Calculated properties

Crystal & Symmetry & System & Functional & Remark & Result & measured \\
\hline
WVCSi & Pmm2 & - & LDA (VWN) & - & density of states within about 0.2 eV of the Fermi energy 0.602 states/eV per atom; average vF 2.673 10⁵ m/s & - \\
MgS & P4₂/mnm, tetragonal & using the MgSe cell parameters & DSH & - & theoretical electronic band gap 4.78 eV & - \\
Be₂Cd₃SSe₄ & Imm2, orthorhombic & - & PET-MAD-S 1.6 (machine-learned potential) & - & lowest optical-branch frequency at the BZ center (negative for an imaginary mode) 42.20 1/cm & - \\
AuSbSn & F-43m & - & PET-OMAD-S (machine-learned potential) & without LO-TO splitting & ω_max(Γ) 106 1/cm & - \\
rhombohedral perovskite LaGaO₃ & - & under an applied pressure of 15 GPa & r2SCAN & - & theoretical lowest direct bandgap 5.130 eV & LaGaO3 (orthorhombic perovskite, Pnma) at ambient pressure: band gap = 4.4 eV \\
Cs2RbPF6 & Fm-3m & - & SOGGA & - & bulk modulus B0 35 GPa & - \\
V₂W & P-3m1, trigonal & - & HSE06 & - & V/N 14.0 A^3/atom & - \\
CaMgSe₂ & P4/mmm, tetragonal & - & r2SCAN & without LO-TO splitting & ω_max(Γ) 242 1/cm & - \\
Fe₂P₂O₇ & C2/m, monoclinic & - & WC & - & largest single-site spin moment (m_max) 3.510 μB & - \\
ordered CdS₀.₂₅Se₀.₂₅Te₀.₅ & R3m, rhombohedral & - & mBEEF & - & direction-averaged hole mass mh (harmonic mean) 0.260 m_0 & - \\
SrCa₅S₂Se₄ & C2/m, monoclinic & - & HSE06 & doubtful: it includes the strain energy of another functional's geometry & alloy formation enthalpy from the Immm parent compounds Sr₃SSe₂ and Ca₃SSe₂ 8.106 meV atom⁻¹ & - \\
K2CuBi & Cmcm & - & HSE06 & - & theoretical electronic band gap 1.22 eV & - \\
Ba2SrAs2 & P-3m1 & - & r2SCAN & - & conduction-band effective mass 0.42 m_0 & - \\
Mg2Hg3STe4 & R3m & - & PBEsol & - & enthalpy of formation -0.39 eV/atom & - \\
CsKTiF₆ & P312, trigonal & - & HSE06 & - & theoretical electronic band gap 7.23 eV & - \\
SrLa₂PbO₆ & R-3, rhombohedral & - & PBEsol & - & V/N 16.5 A^3/atom & - \\
Ba₂Rh₂Zn & R-3m, rhombohedral & -2.4% equibiaxial strain in (0001), other strain components zero & PBEsol & doubtful: two programs disagree under PBEsol & elastic strain energy 1.521 meV atom⁻¹ & - \\
Ag₃AsSe₄ & P-43m, cubic & - & PET-OMAD-S (machine-learned potential) & - & G_Hill 10.67 GPa; Young's modulus E in the Hill approximation 30.04 GPa; elastic modulus C11 62.13 GPa; elastic modulus C12 50.70 GPa; elastic modulus C44 16.18 GPa; isotropic Poisson ratio (VRH) 0.408 & - \\
Ba₂MgP₂ & Cmc2₁, orthorhombic & - & r2SCAN & - & calculated density 3.912 g/cm3; mean nearest-neighbor separation 2.857 Å; cell parameter a 4.486 Å; b-axis lattice constant 16.96 Å; lattice parameter c 8.053 Å; mean first-shell distance at the P site 3.072 Å & - \\
spinel MgV₂O₄ & - & (001)-plane biaxial strain: +1% & PBEsol & not the ground state & density of states within about 0.4 eV of the Fermi energy 0.641 states/eV per atom; electron spin polarization in an energy window around EF 74.40 %; largest single-site spin moment (m_max) 1.515 μB; elastic strain energy 0.932 meV atom⁻¹; average in-plane stress (tensile positive) 1.128 GPa & MgV2O4 (Fd-3m): ordered moment = 0.47 μB (for V, the component along c, at a low temperature, by neutron diffraction, on a single crystal) \\
Ru₇Pt & Fmm2, orthorhombic & - & r2SCAN & - & calculated density 13.68 g/cm3; mean nearest-neighbor separation 2.643 Å; cell parameter a 5.426 Å; b-axis lattice constant 8.587 Å; lattice parameter c 9.403 Å; ⟨d⟩ from the Pt site to its 12 NNs 2.692 Å & - \\
KPtO₆I & P312, trigonal & (11-20)-plane biaxial strain: -0.75% & r2SCAN & without LO-TO splitting & ω_max(Γ) 672 1/cm & - \\
Cu2HgGeTeS2Se & Cm & - & HSE06 & doubtful: it includes the strain energy of another functional's geometry & enthalpy of formation -0.31 eV/atom & - \\
MoPt₃ & Pm-3m, cubic & - & r2SCAN & - & V/N 15.4 A^3/atom & - \\
PdAuSn & I4mm, tetragonal & using the AgAuSn cell parameters & HSE06 & - & theoretical electronic band gap 0.00 eV & - \\
CuAlO2 & I-42d & - & r2SCAN & - & lowest optical-branch frequency at the BZ center (negative for an imaginary mode) -90.53 1/cm & - \\
LiSn₂I₅ & C2, monoclinic & ε_[100] = -1%, uniaxial & PET-OMAD-S+D3(BJ) (machine-learned potential) & - & V/N 34.3 A^3/atom & - \\
BaMn₂Sb₂ & I4/mmm, tetragonal & - & PBEsol+SOC & not the ground state & total magnetic moment per atom 1.41 Bohr magnetons per atom & - \\
Ge₂Sn₇C & R3m, rhombohedral & - & PET-OMat-S (machine-learned potential) & - & bulk modulus B0 43 GPa & - \\
ordered GaP₀.₆Sb₀.₄ & R3m, rhombohedral & - & SCAN & - & theoretical electronic band gap 0.00 eV & - \\
D0a TiCu₃ & - & ε_[100] = -0.5%, uniaxial & PBEsol & - & V/N 12.4 A^3/atom & - \\
ordered CuS₀.₄Se₀.₂Te₀.₄ & R3m, rhombohedral & - & HSE06 & - & density of states within about 0.2 eV of the Fermi energy 0.564 states/eV per atom & - \\